{"compound": "MgZn2WP4", "space_group": "I-42m", "method": "SOGGA11", "volume [Å³/atom]": 21.6}
{"compound": "orthorhombic Ag2B", "space_group": "Pnnm", "system": "on the lattice of Pt2B", "method": "GGA-PBEsol", "density of states within about 0.2 eV of the Fermi level [states/eV per atom]": 0.482, "Drude plasma energy (mean over directions) [eV]": 7.030, "resistivity times mean free path, ρλ (mean over directions) [10⁻¹⁶ Ω m²]": 7.628}
{"compound": "tetragonal Cs2SeF2Cl4", "space_group": "I4/mmm", "method": "GGA-PBEsol", "calculated band gap [eV]": 2.60}
{"compound": "tetragonal Pd3Fe2Mn", "space_group": "P4/mmm", "method": "PET-OMat-S (machine-learned potential)", "remark": "not the ground state", "formation energy [eV/atom]": -0.09}
{"compound": "LiPbSeI", "space_group": "R3m", "method": "GGA-PBEsol", "elastic constant C13 [GPa]": 20.71, "elastic constant C33 [GPa]": 48.07, "elastic constant C44 [GPa]": 17.33, "Poisson's ratio (Hill average)": 0.283, "longitudinal speed of sound in a polycrystal [km/s]": 2.837, "transverse speed of sound in a polycrystal [km/s]": 1.559}
{"compound": "BaAg2Si2", "space_group": "I4/mmm", "method": "r²SCAN", "formation energy [eV/atom]": -0.27}
{"compound": "corundum-type titanium(III) oxide", "method": "r2SCAN+D3(BJ)-ATM", "formation energy [eV/atom]": -3.20, "measured": "formation enthalpy -3.15 eV/atom (α, 298 K)"}
{"compound": "Mg2PbSiAs4", "space_group": "I-4", "method": "PET-OMat-S (machine-learned potential)", "remark": "without LO-TO splitting", "highest zone-center phonon frequency [cm-1]": 363}
{"compound": "monoclinic MoSnTe4", "space_group": "Cm", "method": "HSE", "density of states within about 0.2 eV of the Fermi level [states/eV per atom]": 0.409}
{"compound": "cubic MoV", "space_group": "Fd-3m", "method": "GGA-PBEsol", "lowest optical phonon at the zone centre (negative if imaginary) [cm⁻¹]": 237.7, "electron-phonon coupling constant λ": 0.290, "electrons' mean free path at 300 K [nm]": 10.96}
{"compound": "rhombohedral ZnMg3O4", "space_group": "R-3m", "method": "HSE", "calculated band gap [eV]": 5.14}
{"compound": "orthorhombic Al2NP", "space_group": "Pmc2_1", "system": "-1.5% uniaxial strain along [010]", "method": "HSE", "calculated band gap [eV]": 1.54}
{"compound": "orthorhombic InB4N5", "space_group": "Imm2", "system": "at 3 GPa", "method": "HSE", "calculated band gap [eV]": 3.11}
{"compound": "monoclinic LaHTeS", "space_group": "Pm", "method": "GGA-PBEsol", "hole mass (harmonic mean over directions) [m_e]": 0.601, "shear modulus (Hill average) [GPa]": 14.61, "Young's modulus (Hill average) [GPa]": 38.10, "highest zone-centre vibration of the computed cell [cm⁻¹]": 2475, "Poisson's ratio (Hill average)": 0.304, "longitudinal speed of sound in a polycrystal [km/s]": 3.232}
{"compound": "rhombohedral CuCaF6", "space_group": "R-3", "system": "+1.6% biaxial strain in the (0001) plane", "method": "r²SCAN", "spin polarisation near the Fermi level [%]": 100, "largest spin moment on one atom [μB]": 0.655, "energy relative to the unstrained cell [meV/atom]": 0.821, "mean in-plane stress, positive in tension [GPa]": 0.475}
{"compound": "α-lead(II) oxide", "method": "HSE", "calculated band gap [eV]": 1.91, "measured": "band gap 1.9 eV (litharge (α, tetragonal))"}
{"compound": "tetragonal NiRh2Co", "space_group": "I-4m2", "system": "on the lattice of CoRh2Pt", "method": "r²SCAN", "density of states within about 0.2 eV of the Fermi level [states/eV per atom]": 0.851, "mean Fermi velocity [10⁵ m/s]": 2.888, "spin polarisation near the Fermi level [%]": -60.48, "largest spin moment on one atom [μB]": 2.293}
{"compound": "tetragonal Bi3In4Se", "space_group": "I-42m", "method": "GGA-PBEsol", "formation energy [eV/atom]": -0.02}
{"compound": "trigonal TiSn2S3Se3", "space_group": "P3m1", "method": "r2SCAN+D3(BJ)", "density [g/cm³]": 4.880, "mean distance to the nearest neighbour [Å]": 2.571, "lattice constant a [Å]": 3.665, "lattice constant c [Å]": 18.09, "mean distance from the Ti site to its 6 nearest neighbours [Å]": 2.528}
{"compound": "cubic SnNiCoMn", "space_group": "F-43m", "system": "on the lattice of MnCoNiAl", "method": "PBEsol+DMFT", "calculated band gap [eV]": 0.00}
{"compound": "TaMoCo4", "space_group": "F-43m", "method": "r²SCAN", "remark": "doubtful: a missing or small moment may come from starting with too little spin, or none", "formation energy [eV/atom]": 0.08}
{"compound": "8H-zinc sulfide", "system": "-2.4% biaxial strain in the (10-10) plane", "method": "r2SCAN+D3(BJ)", "volume [Å³/atom]": 18.7, "measured": "unstrained ZnS (8-layer polytype, P63mc): volume 19.71 Å³/atom (diffraction)"}
{"compound": "orthorhombic Ga2Zr2La", "space_group": "Fmmm", "method": "GGA-PBEsol", "volume [Å³/atom]": 22.8}
{"compound": "2H-CuYO2", "method": "CAM-B3LYP", "onset of strong absorption (10 per μm) [eV]": 7.336, "reflectance at 589 nm [%]": 8.366, "refractive index at 589 nm": 1.814, "extinction coefficient at 589 nm": 0.000, "refractive index at 193 nm": 2.180, "extinction coefficient at 193 nm": 0.000}
{"compound": "trigonal Al2Pt2LaIn", "space_group": "P-3m1", "method": "rev-vdW-DF2", "density of states within about 0.2 eV of the Fermi level [states/eV per atom]": 0.517, "shear modulus (Hill average) [GPa]": 39.47, "Young's modulus (Hill average) [GPa]": 105.3, "elastic constant C11 [GPa]": 188.5, "elastic constant C12 [GPa]": 99.31, "elastic constant C13 [GPa]": 74.54}
{"compound": "hexagonal CuLiS", "space_group": "P6_3/mmc", "method": "GGA-PBEsol", "lowest optical phonon at the zone centre (negative if imaginary) [cm⁻¹]": 32.84}
{"compound": "chalcopyrite-type LiPN2", "method": "HSE06@PBE", "calculated band gap [eV]": 5.11}
{"compound": "triclinic Mg4Si3GeN8", "space_group": "P1", "method": "PET-OMAD-S+D3(BJ) (machine-learned potential)", "volume [Å³/atom]": 10.7}
{"compound": "Ti4PdAu", "space_group": "Cmmm", "method": "PET-OMat-S (machine-learned potential)", "formation energy [eV/atom]": -0.40}
{"compound": "rhombohedral ScK2RbCl6", "space_group": "R-3", "system": "+1.5% uniaxial strain along [11-20], other dimensions held", "method": "HSE", "calculated smallest direct gap [eV]": 5.886}
{"compound": "rhombohedral Sn4SSeTe2", "space_group": "R3m", "system": "+3.6% biaxial strain in the (11-20) plane, other dimensions held", "method": "revPBE0", "remark": "doubtful: the cells may differ in a second way, such as a distortion that only some of them made, so their differences needn't come from the stated change", "calculated smallest direct gap [eV]": 1.375, "energy relative to the unstrained cell [meV/atom]": 14.30}
{"compound": "orthorhombic Al5Cu3", "space_group": "Fmm2", "system": "on the lattice of Ag3Al5", "method": "HSE", "calculated band gap [eV]": 0.00}